{"formula": "Ca3GeO (11-20)", "sg": "R-3m", "xc": "DFT-r2SCAN", "remark": "may be polar", "surface formation energy [J m⁻²]": 1.3}
{"formula": "La3Al", "sg": "Pm-3m", "case": "compare: structure", "xc": "DFT-PBEsol", "GGA-PBEsol bandgap E_g [eV]": 0.00, "expt.": "band gap 0 eV (a metal, no gap)"}
{"formula": "Lu3ThV4O12", "sg": "Pm", "xc": "DFT-r2SCAN", "ρ_calc [g/cc]": 8.48, "energy relative to the most stable decomposition products [meV atom⁻¹]": 32, "cohesive energy per atom [eV per atom]": 6.86, "density of states at the Fermi level [per eV per atom]": 0.12}
{"formula": "Be2MnN2", "sg": "P-3m1", "xc": "DFT-HSE06", "computed lowest direct bandgap [eV]": 3.41}
{"formula": "Y6ZrTe7", "sg": "R-3", "xc": "r²SCAN+rVV10", "compression modulus [GPa]": 67}
{"formula": "MgZnSe2", "sg": "P-4m2", "xc": "the study of doping limits (r²SCAN, against HSE06's band edges)", "E_pin(p-type) − E_VBM [eV]": -0.10, "E_C − E_F at the n-type doping limit [eV]": -0.13, "larger of the doping-limit offsets E_C − E_lim(n) and E_lim(p) − E_V [eV]": -0.10}
{"formula": "SrMg4Ge3", "sg": "P4/mmm", "xc": "DFT-r2SCAN", "ΔH_f [eV per atom]": -0.5}
{"formula": "LaO(NO3)", "sg": "Pcca", "xc": "DFT-r2SCAN", "net magnetization [μ_B/atom]": 0.0}
{"formula": "CdPtO2(OH)2", "sg": "C2/c", "xc": "DFT-HSE06", "computed lowest direct bandgap [eV]": 3.78}
{"formula": "MgBe2SeS2", "sg": "Imm2", "xc": "r²SCAN+rVV10", "atomic volume [Å³/atom]": 18}
{"formula": "Y2Sc2Zr3Ta4C8", "sg": "C2/m", "xc": "DFT-r2SCAN", "ρ_calc [g/cc]": 7.71, "energy relative to the most stable decomposition products [meV atom⁻¹]": 83, "cohesive energy per atom [eV per atom]": 7.34, "density of states at the Fermi level [per eV per atom]": 0.49}
{"formula": "Ta13W6Pb", "sg": "I4/mmm", "xc": "r²SCAN+rVV10", "Wulff-shape surface energy Σγ_hkl A_hkl/ΣA_hkl [J m⁻²]": 0.95, "Wulff area fraction of the main facet family [%]": 79, "flatness of the minimum-surface-energy crystal shape": 6.89, "elongation of the equilibrium morphology": 1, "sphericity (Wulff construction)": 0.52, "formation energy ΔE_f for a 5 nm crystallite [eV per atom]": 0.204}